Computed values

Calculations on MoNi4 (I4/m) with r2SCAN+rVV10 yield an E_f of -0.04 eV/atom.

Calculations on Ta2GeC (P63/mmc) with DFT-PBEsol (remark: without LO-TO splitting) yield a highest optical phonon frequency at Γ of 659 cm^-1.

Calculations on Y3LaCa3O9 (R3) with MACE-MPA-0+D3(BJ) (machine-learned potential) (remark: without LO-TO splitting) yield a highest optical phonon frequency at Γ of 599 cm^-1.

Calculations on Cu4AuHf (F-43m) (ε_biax = -1% in the (001) plane) with DFT-r2SCAN yield a lowest optical phonon frequency at Γ (imaginary shown as negative) of 102.1 cm^-1.

Calculations on Cd3Zn3SeTe5 (P3m1) (at 1.5 GPa) with DFT-r2SCAN (remark: without LO-TO splitting) yield a highest optical phonon frequency at Γ of 225 cm^-1.

Calculations on Sc3SbSe2Te4 (R3m) with HSE06+D3(BJ) yield a calculated Eg (direct) of 1.034 eV and a directionally averaged hole effective mass (harmonic mean) of 0.490 m0.

With DFT-r2SCAN, we obtain for Co2RuScC (P4/mmm) (ε_biax = -2% in the (001) plane) a unit-cell edge length a of 3.760 Å, a unit cell dimension c of 4.062 Å, a ρ_calc of 7.976 g cm⁻³, a mean nearest-neighbour distance of 2.066 Å, a d_min(Ru–first shell) of 2.031 Å and a longest Ru–neighbour distance in the first coordination sphere of 2.031 Å.

With DFT-PBEsol, we obtain for elemental silicon (P2_1/m) (pressurized to 6 GPa) (remark: without LO-TO splitting) a highest optical phonon frequency at Γ of 574 cm^-1. In the lab, Si (diamond cubic, Fd-3m) at ambient pressure shows a highest zone-centre phonon of 520.4 cm⁻¹ (Raman spectroscopy).